* Ni3Co4 in I4/mmm: MACE-MPA-0 (machine-learned potential) E_f 0.12 eV per atom
* Ba2FeO5 in I4mm, spins up-up-down: LDA (remark: doubtful: the average over energy may be far from the value at the Fermi level itself, and can even change the other way) DOS within ~0.4 eV of EF 0.439 states/eV per atom
* VOBr3 in Aem2: HSE06+D3(BJ) calculated energy band gap 3.08 eV
* ZrNbFe2Ir2Ga2 in P-4m2: r²SCAN E_f -0.44 eV per atom
* ordered Ti3Co2Si1.5Ge1.5 in Amm2: HSE06 (remark: doubtful: it includes the strain energy of another functional's geometry) E_f -0.55 eV per atom
* VRu7 in Fm-3m, on the lattice of VNi7: MACE-MPA-0 (machine-learned potential) polycrystalline longitudinal elastic wave velocity vl 8.982 km s⁻¹, transverse sound velocity vt of the polycrystalline aggregate 4.310 km s⁻¹, Debye temperature from elastic wave velocities 646.0 K
* ZrPtGa in P-62m: r²SCAN calculated energy band gap 0.00 eV
* ZnSe in P63mc, uniaxially strained by -2.4% along [11-20]: PBEsol calculated energy band gap 1.16 eV [observed: unstrained ZnSe (sphalerite, F-43m): band gap = 2.58 eV (at Γ)]
* Cs2Sr2AsSb in P4mm: LDA (remark: doubtful) hole effective mass (harmonic mean over directions) 1.002 m_e
* SnPd4In in Cmmm: HSE06 E_f -0.65 eV per atom
* Ag2LiSbTe4 in I-42m: MACE-MPA-0 (machine-learned potential) (remark: without LO-TO splitting) maximum zone-center phonon frequency (no LO-TO splitting) 287 1/cm
* RaIrPtO6 in P-31c: GAM (remark: doubtful) E_f -0.87 eV per atom
* ZrMo2O8 in P-3m1, +1% uniaxial strain along [11-20]: rev-vdW-DF2 (remark: doubtful: the cells may differ in a second way, such as a distortion that only some of them made, so their differences needn't come from the stated change) conduction-band effective mass 1.02 m_e
* Ta3Co7RuAl in P3m1: LDA calculated energy band gap 0.00 eV
* Ca2Al2Se3Te2 in P-3m1: HSE06+D3 mass density 3.966 g cm⁻³, mean nearest-neighbour distance 2.584 Å, a-axis length 4.187 Å, c-axis length 17.27 Å, average distance from the Ca site to its 6 nearest neighbors 2.926 Å
* tetragonal β-Bi2O3: PBEsol cell volume per atom 16.8 Å^3/atom [observed: volume = 16.91 Å³/atom (diffraction)]
* AgZnAlSe3 in Cm, Cm ordering, 57% unlike pairs: r²SCAN E_f -0.74 eV per atom
* MnV2S6 in C2/m: PBEsol+DMFT calculated energy band gap 0.00 eV
* Pb3S2Te in P-3m1, P-3m1 order with 33% unlike pairs: HSE06 a-axis length 4.344 Å, c-axis length 10.65 Å, mass density 7.761 g cm⁻³, mean nearest-neighbour distance 3.038 Å
* Xe in Fm-3m, at p = 4 GPa: HSE06+D3 a-axis length 5.559 Å, mass density 5.075 g cm⁻³, mean nearest-neighbour distance 3.931 Å, average distance from the Xe site to its 12 nearest neighbors 3.931 Å [observed: Xe (solid, Fm-3m) at ambient pressure: density = 3.6 g/cm³]
* La2PAs in P4/mmm: HSE06 (remark: doubtful: the gap is so narrow that the bands may be crossed or inverted) calculated lowest direct band-gap energy E_dir 0.077 eV
* ZrRuSi in Ima2: MVS DOS within ~0.4 eV of EF 0.389 states/eV per atom
* CdHgBe2S4 in I-42m: MACE-MPA-0 (machine-learned potential) (remark: without LO-TO splitting) maximum zone-center phonon frequency (no LO-TO splitting) 482 1/cm
* WMo2Te6 in C2/m: r2SCAN+rVV10 mass density 8.139 g cm⁻³, mean nearest-neighbour distance 2.679 Å, a-axis length 14.67 Å, b-axis lattice constant 3.512 Å, c-axis length 10.72 Å, lattice angle β of the conventional cell 122.6 degrees